[r2SCAN+D3(BJ)] ordered InP₀.₅Sb₀.₅ [No. 122]: volume = 29.6 A^3/atom
[PET-OMat-S (machine-learned potential)] CuPdCa₂P₂ [No. 38]: volume = 19.5 A^3/atom
[OFR2] MoNb₅C₆ [No. 189]: volume = 11.3 A^3/atom
[r2SCAN+D3(BJ)] TaSe₂ [No. 166]: volume = 22.4 A^3/atom; vs measured: TaSe2 (P63/mmc): volume 21.67 Å³/atom (diffraction)
[HSE12s] FeNb₅ [No. 12] (remark: doubtful): volume = 17.4 A^3/atom
[DFT-PBEsol] ordered ScAs₀.₂₅P₀.₂₅Sb₀.₅ [No. 123]: volume = 21.8 A^3/atom
[PET-OMat-S (machine-learned potential)] ordered Cd₀.₅Zn₀.₅Te [No. 122]: volume = 32.8 A^3/atom
[CHGNet 0.3.0 (machine-learned potential)] CoCa₂O₃ [No. 71]: volume = 12.9 A^3/atom; vs measured: CoCa2O3 (Cm): volume 19.71 Å³/atom (diffraction)